Within PBE0-D3(BJ), the gas-phase reaction BH2(NiPr2) → BH2(NHiPr) + propene (remark: not checked against measurements) is found to have an enthalpy of reaction at 298 K of 74.9 kJ/mol and a reaction entropy ΔSr (298 K, 1 bar) of 191 J/(mol K).
Within r2SCAN-D4/SMD//B3LYP-D4, the transformation of Si(CH3)3(OSiH3) plus NH2OH into Si(CH3)3(ONH2) plus SiH3(OH) under aqueous conditions (undissociated molecules at 1 mol/L in pure water, no explicit solvent) (remark: checked against only a few measurements) is found to have a Gibbs free energy change for the reaction at 25 °C of 17.5 kJ/mol.
vapor-phase ScO(OH) splitting into neutral ScO and OH fragments was studied in r2SCAN-D4//ωB97X-D3(BJ) (remark: not checked against measurements), where its bond dissociation energy D_0 equals 4.72 eV.
A surface Ir atom (bonded to 9 Ir, and to F of the adsorbate; level with the adsorbate-free surface's top heavy atom; one of 3 alike) beside the adsorbed product of the step MoF6 → MoF5* + F* on bare Ir(111) slab (coverage 0.98 per nm²) was studied in RPBE ΔSCF on r2SCAN+rVV10 geometries (remark: its lab check passed, but had no case like this; the product may have lower forms), where its binding energy Eb of the iridium 4f7/2 level with respect to the Fermi energy after calibration to one experimental line equals 60.68 eV and its Ir 4f7/2 binding energy shift relative to the substrate peak equals -0.12 eV.
The reaction Si-C + HF → Si-F + H-C of one molecule with one Si-C bond in hydrogenated amorphous silicon carbide (a-SiC:H, 42 at.% H, Si40C44H60 cell) (at one 1.91 Å bond picked for a low product, with the attacked Si bonded to 1 H and 3 C, and the leaving C to 1 H and 3 Si at angles of 101°, 103° and 131° to the bond) was studied in transition-state theory on r2SCAN+rVV10 (remark: not checked against measurements; the glass is a bond-switching model; no tunnelling or back reaction), where its log10 of the pre-exponential factor in s⁻¹ at 900 °C, including the zero-point contribution equals 13.0.
Within HSE06+rVV10 on r2SCAN+rVV10 geometries, single Bi atom on freestanding monolayer 1H-MoS2 with an O_S substitutional defect in the upper face (where it lands from above, in a periodic sheet of 81 atoms) is found to have a highest occupied level relative to vacuum on the atom side of -5.37 eV and a LUMO energy relative to the vacuum level on the atom's side of -4.28 eV.
Within r2SCAN meta-GGA, substitutional Fe on the Ga site in wurtzite gallium mononitride (net spin 5 μB at charge 0 and 4 μB at charge -1) (remark: one charge would lose its carrier to a band; this level is far from its measurements; such energies were too low in their lab check) is found to have a vertical absorption energy for exciting an electron from the defect at charge -1 to the conduction band of 0.35 eV and a vertical PL energy, valence band hole captured by the defect at q = -1 of 2.02 eV.
Within r2SCAN meta-GGA, an H that isn't a hydroxyl's at interstitial H (charge 0; with a neutral H atom or a hole on O) in a-InGaZnO4 at a low density of 5.24 g/cm³ (remark: a learned potential made the glass; such forms are almost never the stable ones; some sites ionize in HSE06) is found to have an average isotropic ¹H HFCC for 7 sites of 953 MHz, an A_iso(¹H) (min. of 7 sites) of 713 MHz, a highest isotropic hyperfine constant a_iso of ¹H across 7 sites of 1225 MHz and a site-to-site variation in the isotropic ¹H hyperfine coupling (1σ, 7 sites) of 198 MHz.
Substitutional C on the Si site paired with a vacancy on the N sublattice in β-trisilicon tetranitride (charge +1, Cs symmetry) was studied in r2SCAN meta-GGA, where its ⟨d(C–N)⟩ over 3 N neighbors of the defect C equals 1.394 Å and its total magnetic moment (spin contribution) equals 0 Bohr magnetons.
Within r2SCAN+rVV10, aniline adsorbed on bare bixbyite Y2O3(111) (coverage 0.52 per nm², intact) is found to have a ΔE_ads (negative means binding) of -1.80 eV.
missing O atom near the interface of amorphous Al2O3 with amorphous InGa3Zn2O8 (5.0 Å into the amorphous InGa3Zn2O8 from interface 2, at a site bonded to 2 Ga + 2 Zn) was studied in TASK (remark: one site in one model; shallow levels aren't counted; a lower structure may be missing), where its preferred charge state for a Fermi level at the valence band top of amorphous InGa3Zn2O8 equals 2 e and its stable charge state at the CBM of amorphous InGa3Zn2O8 equals 0.00 e.
Within rev-vdW-DF2, Pt7Zn12 (#55) is found to have a volume of 14.9 Å³ per atom. Experiment gives it a volume of 14.51 Å³/atom (diffraction).
Within binary-encounter-Bethe (BEB) theory on Hartree-Fock orbitals with an ωB97M-V threshold, gaseous BCl2(StBu) (name: (tert-butanethiolato)dichloroborane) (remark: not checked against measurements) is found to have an electron-impact TICS at 10 eV of 0.0735 Å², an electron-impact TICS at 12 eV of 0.485 Å², an electron-impact TICS at 15 eV of 2.28 Å², an electron-impact TICS at 20 eV of 7.08 Å², an electron-impact TICS at 30 eV of 14.1 Å² and an electron-impact TICS at 50 eV of 19.9 Å².
Within r2SCAN+rVV10, a Si atom (in C4H12NOSi; bonded to O, N and C, and to O of the surface) of the adsorbed product of the step O-SiMe2(NMe2)* + N2O → O-SiMe(NMe2)(OMe)* + N2 (earlier: SiMe2(NMe2)2 binds at O-H and loses NMe2 as HNMe2) on α-cristobalite SiO2(101) slab with single (Q3) silanols at a coverage of 4.9 nm⁻² (coverage 0.61 per nm²) (remark: the product may have lower forms) is found to have a bond length d(Si-O) of 1.65 Å, a bond length d(Si-N) of 1.73 Å, a bond length d(Si-C) of 1.85 Å, a length of the Si-O bond to the substrate of 1.63 Å and a z coordinate relative to the highest non-hydrogen atom of the slab without adsorbate of 1.5 Å.
The reaction Hf(NMe2)4 → Hf(NMe2)3* + NMe2* (Hf(NMe2)4 = tetrakis(dimethylamido)hafnium) at a full inhibitor layer of butanal (bound by butanal → C4H7O* + H*; 3.8 per nm²), less one molecule per cell, on clean (001) surface of C54-TiSi2 (1.57 nm² cell, gas at 10 Pa) was studied in transition-state theory on rev-vdW-DF2//r2SCAN+rVV10 (remark: not checked against measurements; from a constrained structure, not a true saddle; the inhibitors move aside, over an unknown barrier; the product can fall back, so it assumes a further step that takes 1 s; the slab has a lower form; with estimated vibrations), where its log10 of the site-normalized net reaction rate in s⁻¹ at 150 °C, with competing channels neglected equals -27.1, its log10 of the site-normalized net reaction rate in s⁻¹ at 250 °C, with competing channels neglected equals -25.6 and its log10 of the site-normalized net reaction rate in s⁻¹ at 350 °C, with competing channels neglected equals -24.5.
The reaction HfCl3* → HfCl2* + Cl* (further dissociation; following HfCl4 → HfCl3* + Cl*; the grafted Hf is bonded to three O of the surface) on bare α-Al2O3(0001) (1.37 nm² cell) was studied in transition-state theory on ωB97M-V//r2SCAN+rVV10 (remark: not checked against measurements; a lower path may exist), where its log10 of the rate constant in s⁻¹ from the start of the path at 100 °C equals -22.0, its log10 of the rate constant in s⁻¹ from the start of the path at 200 °C equals -14.7, its log10 of the rate constant in s⁻¹ from the start of the path at 300 °C equals -9.9 and its log10 of the rate constant in s⁻¹ from the start of the path at 400 °C equals -6.5.
The reaction H* + H* → H2(g) (recombinative desorption) at neighbouring atoms of two dimers in one row (Si-H and Si-H) on otherwise clean 2×1 Si0.75Ge0.25(001) (2.41 nm² cell) was studied in r2SCAN+rVV10 (remark: one random arrangement of the alloy), where its ZPE contribution to the activation energy equals -0.10 eV and its zero-point vibrational contribution to the energy of reaction to the separated products equals -0.16 eV.
Within r2SCAN+rVV10, a single Mo adatom on the Mo_0.75Ru_0.25 surface alloy on Mo(110) (alloyed in the top layer only) (remark: the added element's arrangement is assumed) is found to have a shortest interatomic distance to Ru at the equilibrium adsorption site (lowest in energy) of 2.34 Å, an adsorption height at the most stable site, measured from the clean surface's topmost atom of 1.57 Å, a Bader charge in the ground-state adsorption site of 0.05 e and an adatom spin moment magnitude (Hirshfeld) at the preferred adsorption site of 0.00 Bohr magnetons.
an O vacancy near the interface of monoclinic-phase HfO2(001) on an amorphous SiO2 layer (0.6 Å into the amorphous SiO2 from interface 1, total charge +1, reaction: H in the O vacancy → the vacancy + H on a nearby anion) was studied in r2SCAN + transition-state theory with a kT/h prefactor (remark: one path at one site in one model; not checked against measurements), where its log10(kf/s⁻¹) with zero-point energy correction at 125 °C equals -14.5, its log10(kf/s⁻¹) with zero-point energy correction at 400 °C equals -3.1, its log10 of the ZPE-corrected reverse rate constant in s⁻¹ at 125 °C equals 3.9 and its log10 of the ZPE-corrected reverse rate constant in s⁻¹ at 400 °C equals 7.8.
Within TASK, LiPd (#187) (remark: not checked against measurements) is found to have an AFS (sum of spin-up and spin-down) of 24.5 Å⁻², an average carrier speed at the Fermi level of 10.8 ×10⁵ m/s and an electronic density of states at the Fermi energy, N(EF) of 0.200 states/(eV atom).
Palladium on a platinum site at a coherent twin boundary (CTB) on (111) in Pt (platinum) (#225) was studied in RPBE on r2SCAN geometries (remark: not checked against measurements), where its ΔE_seg (site adjacent to the fault plane, nearest position, negative = segregation favored) equals -0.004 eV and its ΔE_seg (most favorable site near the fault, negative = segregation favored) equals -0.011 eV.
interstitial N in a stack of amorphous HfO2 between TiN(001) electrodes with 5.2 extra O per nm² (1.2 Å from the electrode's outer plane at interface 1, 8.6×10¹³ per cm²) was studied in DFT (PBEsol) (remark: one site in one model; includes another atom's leaving its site), where its ΔN_Bader of the electrode due to the defect (positive for electrons gained) equals -1.22 and its net Bader charge of the N atom equals -0.87 e.
A C atom (in C5MoO5; bonded to O and Mo; one of 3 alike) of the adsorbed product of the step Mo(CO)6 → Mo(CO)5* + CO* on bare W(110) slab (coverage 0.88 per nm²) was studied in r2SCAN ΔSCF on r2SCAN+rVV10 geometries (remark: not checked against measurements; the product may have lower forms), where its C 1s core-level shift (work function of the adsorbate-free surface added) with respect to C bound to O and Mo in gaseous molybdenum hexacarbonyl equals -2.63 eV, its initial-state part of the C 1s shift (relative to C bonded to O and Mo in gaseous hexacarbonylmolybdenum, after adding the adsorbate-free surface's work function) equals -0.11 eV and its final-state (screening) part of the C 1s shift (relative to C bonded to O and Mo in gaseous hexacarbonylmolybdenum, after adding the adsorbate-free surface's work function) equals -2.52 eV.
interstitial H near the interface of pseudomorphic Si on Si0.75Ge0.25(001) (1.3 Å into the Si from interface 1, bonded to 2 Si at charge +1, bonded to 1 Si at charge -1) was studied in HISS (remark: one site in one model; the same calculation in HSE06 missed its lab check), where its trap energy ET − EV for the +1/-1 transition, with respect to the Si0.75Ge0.25 valence band equals 0.83 eV.